Calculated properties

Formula & Space group & System & Method & V/N [A^3/atom] & observed \\
\hline
YMoN₃ & Ama2, No. 40 & - & r²SCAN+rVV10 & 14.5 & - \\
half-Heusler ZrCoAs & - & -1.2% biaxial strain in the (001) plane & r2SCAN & 16.0 & - \\
CaAgAl4 & F-43m & - & r2SCAN & 19.6 & - \\
Ba₂V₃O₉ & P2₁, No. 4 & +2.25% uniaxial strain along [001] & r2SCAN & 15.1 & unstrained Ba2V3O9 (P21): volume = 14.70 Å³/atom (diffraction) \\